Calculated properties

BiSbSe3 in #9; GLLB-SC; m_e* 0.30 m_e
ordered Hf0.5Zr0.5SnO4 in #4, (2,2) superlattice; SevenNet-0 (machine-learned potential); formation energy from the elements -2.55 eV/atom
PbFCl-type BaFBr; PBE; highest zone-center phonon frequency of the computed cell 249.6 cm^-1
Al2Ru4NbTi in #123, (2,2) superlattice; PBE; mass density 8.579 g/cc; average distance from each atom to its closest neighbor 2.642 angstrom; lattice constant a 3.087 angstrom; c lattice constant 24.33 angstrom; mean bond length at the Nb site for 8-fold coordination 2.684 angstrom; mean bond length at the Ti site for 8-fold coordination 2.666 angstrom
Sn2ZnNa6 in #12; PBE; mean shortest distance from Sn to any other atom 2.607 angstrom
ordered Hf0.5Zr0.5STe0.5Se0.5 in #6, (2,2) superlattice; PBE+D3(BJ); mean bond length at the Se site for 3-fold coordination 2.689 angstrom; mean bond length at the Te site for 3-fold coordination 2.883 angstrom
AlB2N3 in P3m1; PBEsol; V/N 7.4 Å3/atom
Ta2CN in #187, (1,1) superlattice; PBE; V/N 11.3 Å3/atom
GeSe, sheet, two layers, parallel, Ge over Se; HSE06@PBE (remark: doubtful); EA 4.04 eV
NiPdGeSi in #25; rSCAN; DOS near E_F (about ±0.4 eV) 0.295 states/eV per atom
ordered Ba0.5Sr0.5CaNCl in #160, (2,2) superlattice; PBE; formation energy from the elements -1.45 eV/atom
gallium orthophosphate (GaPO4) in #82; PBEsol (remark: doubtful); orientationally averaged effective hole mass (harmonic average) 4.553 m_e
2H-WSe2 in P63/mmc; PBE+D3(BJ); direction-averaged optical dielectric constant 13.06; orientationally averaged refractive index in the long-wavelength limit 3.614; vs measured: refractive index 4.5 (at 589 nm, only one index listed)
InAlN2 in P3m1; PBEsol; computed E_g 1.00 eV; vs measured: Al0.5In0.5N (alloy, wurtzite, P63mc): optical gap 2.56 eV (film, sputtered on sapphire, degenerate n-type 10^20-10^21 cm-3, Burstein-Moss shifted)
ordered Al0.5Ga0.5N in #156, (2,2) superlattice; PBE; m_e* 0.23 m_e
AlInGaP2As in Pmm2, 1 + 1 superlattice; PBE; m_e* 0.09 m_e
cubic KTO; PBEsol; V/N 12.7 Å3/atom; vs measured: volume 12.69 Å³/atom (298 K, diffraction)
lithium magnesium germanate (Li2MgGeO4) in #12; SevenNet-0 (machine-learned potential); formation energy from the elements -2.14 eV/atom
ordered InSe0.5S0.5, ultrathin sheet, bilayer, 180° twist, Se on top of In; PBE+D3(BJ) (remark: doubtful); ionisation energy 6.04 eV
NiPdFe2 in #123; PET-OMat-S (machine-learned potential); formation energy from the elements -0.04 eV/atom
Ni2PtRuSi2Ge2 in #1, (2,2) superlattice; PBEsol; mean bond length at the Si site for 6-fold coordination 2.396 angstrom
ordered CsMg0.5Cd0.5Br3 in #187, (2,2) superlattice; HSE06@PBE; computed E_g 4.40 eV
BaSrMo2O6 in P4/mmm; r²SCAN; DOS near E_F (about ±0.4 eV) 0.372 states/eV per atom
YAlN2 in P3m1; PBEsol; V/N 14.1 Å3/atom